DFT results

According to DFT-HSE06, NbMoSn4 (space group I4/mcm) has an elastic constant C33 of 258.6 GPa, an elastic constant C44 of 65.92 GPa and a Poisson's ratio (Hill average) of 0.248.

According to DFT-HSE06, the (110) surface of Hf2Au3Cu (space group P4mm) (7.4 Å film) has a density of states within about 0.2 eV of the Fermi level of 0.373 states/eV per atom.

At the DFT-PBEsol level, the (100) rutile-type IrO2 surface (11.2 Å thick film) shows a work function of 6.15 eV.

According to DFT-r2SCAN, Sc substituting for Sr in scheelite-type MoO4Sr (space group I41/a) (1 of 4 replaced) has a substitution energy of 1.40 eV.

According to DFT-r2SCAN, Ga2Hf3Ru4Sc3 (space group I4/mmm) has a formation energy of -0.74 eV/atom.

At the DFT-r2SCAN level, the (10-10) V2W surface (space group P-3m1) (3.7 Å thick film) shows a density of states within about 0.2 eV of the Fermi level of 1.188 states/eV per atom.

At the DFT-r2SCAN level, the (11-20) surface of MgZr2N (space group R3m) (6.5 Å film) shows a mean distance to the nearest neighbour of 2.342 Å, a distance between the film's outermost nuclei of 4.935 Å and a shortest distance between two atoms of 2.058 Å.

According to HSEsol, Y substituting for Ca in Ca2Pd9Sb4 (space group P-3m1) (with 25% yttrium) has a density of states within about 0.4 eV of the Fermi level of 0.365 states/eV per atom.

At the vdW-DF-C09 level, a (11-20) slab of LiSe2Zr (film thickness ~11 Å) shows a density of states within about 0.2 eV of the Fermi level of 0.332 states/eV per atom.

According to DFT-PBEsol, a neutral C vacancy (site 3 of 5) in NbWSi3C5 (space group P3m1) (40-atom cell) has a density of states within about 0.4 eV of the Fermi level of 0.333 states/eV per atom.

At the DFT-r2SCAN level, a neutral Pt vacancy defect (site 3 of 4) in AgPt9Ta2 (space group P4/mmm) (24-site supercell, all Δμ = 0 relative to the elemental phases) shows a formation energy of 1.88 eV.

At the DFT-r2SCAN level, the (110) WZn3Zr4 surface (space group P4/mmm) (7.1 Å thick film) shows a mean distance to the nearest neighbour of 2.817 Å, a distance between the film's outermost nuclei of 4.921 Å and a shortest distance between two atoms of 2.750 Å.

According to DFT-HSE06, a neutral Ge interstitial in GeSc (space group Pnma) (in the scandium-rich limit, using a cell of 32 atoms) (remark: doubtful: it includes the strain energy of another functional's geometry) has a formation energy of 5.20 eV.

According to DFT (LDA), Br6Cs2IrLi (space group P-3m1) has a lowest optical phonon at the zone centre (negative if imaginary) of 45.76 cm⁻¹.

According to DFT (LDA), Te substituting for Br in PtBr2I2 (space group C2/m) (1 in 10) has a net spin moment of the cell of 1.039 μB and a largest spin moment on one atom of 0.355 μB.

At the evGW0@PBEsol level, Bi2Se2Te (space group R3m) shows a calculated smallest direct gap of 0.659 eV. Measurements on Bi2Se2Te (alloy, R-3m) find a band gap of 0.25 eV (ARPES at 10-80 K).